Simulation summary

(10-10) C2 Ga1 Nb1 surface (P63mc, No. 186), slab thickness = 5.9 Å; DFT-PBEsol; electron affinity (EA) 3.0 eV
HfO2 (P42/nmc), (100) surface, 7.1 Å film; DFT-PBEsol; surface energy σ 1.2 J/m²
O5 V1 W1 (Pm, No. 6); DFT-PBEsol; net magnetic moment μ 0.1 μB/atom
Al1 As1 In1 P1 (Pm, No. 6), substitutional Sn impurity at the As site (site 2 of 3), substituted fraction x = 1/6; PBE0 (remark: doubtful); total spin magnetic moment of the cell 0.250 μB; largest on-site spin moment 0.080 μB
ordered Sn1.5Si1.5N4 (Pm, No. 6), substitutional B impurity at the Si site (site 1 of 3), substituted fraction x = 1/6; DFT (r2SCAN); cell length a 8.141 Å; lattice parameter b 3.107 Å; c-axis lattice parameter 8.115 Å; ⟨d⟩ from the doped site to its 4 NNs 1.635 Å; volume change per atom -2.594 %
(110) Al1 Co2 Pt1 surface (Pmmm, No. 47), slab thickness = 8.5 Å; revPBE (remark: doubtful: it includes the strain energy of another functional's geometry); surface energy σ 1.5 J/m²
LiTi3Se6 (P-3m1); PBE+D3(BJ); N(E) within ~0.4 eV of EF 0.414 states/eV per atom
Ge3 Pb1 (P-4m2, No. 115), neutral Ge vacancy defect (next to 2 Ge and 2 Pb), Ge-rich environment, 32 atoms per supercell; SevenNet-l3i5 (machine-learned potential); E_f 0.5 eV
(010) ordered Mg0.5Zn0.5O surface (C2/m, No. 12), slab thickness = 4.5 Å; rigid-ion Morse (force field); surface energy σ 2.0 J/m²
ordered Ga0.6Al0.4Sb (Cm, No. 8), substitutional Zn impurity at the Al site (site 2 of 2), substituted fraction x = 1/6; SevenNet-l3i5 (machine-learned potential); ΔE_sub 0.1 eV
Li2BrCl (P4/mmm); DFT (r2SCAN); V/N 19 Å³/atom
K1 Na1 Se1 (Pnma, No. 62); DFT-PBE; cell length a 8.148 Å; lattice parameter b 4.833 Å; c-axis lattice parameter 8.797 Å; theoretical density 2.705 g/cm3; average distance from each atom to its closest neighbor 3.086 Å; shortest interatomic distance d_min 2.959 Å; vs measured: a = 8.063, b = 4.817, c = 8.651 Å (diffraction, on the paper's own axes)
Al6 As3 N1 P2 (P31m, No. 157), substitutional Er impurity at the Al site (site 1 of 3), substituted fraction x = 1/18; DFT-PBE; ΔE_sub -0.1 eV
As1 Cd1 P1 Sn1 (I212121, No. 24); DFT (r2SCAN); V/N 27 Å³/atom
Cu2 Sb2 Sr1 (P4/nmm, No. 129), neutral Cu vacancy defect (5-fold site), 30-atom cell, chemical potentials of the pure elements; PET-MAD-S 1.6 (machine-learned potential); E_f 0.0 eV
platinum digermanide (Pnnm, No. 58), neutral Pt vacancy defect, calculated in a cell of 24 atoms; DFT-PBEsol; N(E) within ~0.4 eV of EF 0.390 states/eV per atom
CaAl2Ge2 (P-3m1), Ga substituting for Al, 1 in 12; PET-OMAD-S (machine-learned potential); ΔE_sub 0.2 eV
Mn1 O4 V1 (Cmmm, No. 65); SevenNet-l3i5 (machine-learned potential); B0 208 GPa
(11-20) Al1 B1 N2 surface (R3m, No. 160), slab thickness = 7.2 Å; DFT-PBEsol; ionisation energy 4.9 eV
hcp Al (P63/mmc), (10-10) surface, 7.4 Å film; DFT-PBE; average distance from each atom to its closest neighbor 2.831 Å; slab thickness d between the centres of the outermost atoms 5.706 Å; shortest interatomic distance d_min 2.831 Å
Nb1 O5 Ta1 (Pm, No. 6); DFT-PBE; cell length a 3.868 Å; lattice parameter b 3.881 Å; c-axis lattice parameter 6.837 Å
(100) Ge2 Pd2 Sr1 surface (I4/mmm, No. 139), slab thickness = 4.4 Å; optB88-vdW; N(E) within ~0.2 eV of EF 0.712 states/eV per atom
layered hexagonal aluminum nitride; DFT-PBEsol; cell length a 3.301 Å; c-axis lattice parameter 4.140 Å
(010) ordered W0.5Mo0.5 surface (Imma, No. 74), slab thickness = 8.9 Å; CHGNet 0.3.0 (machine-learned potential); surface energy σ 2.0 J/m²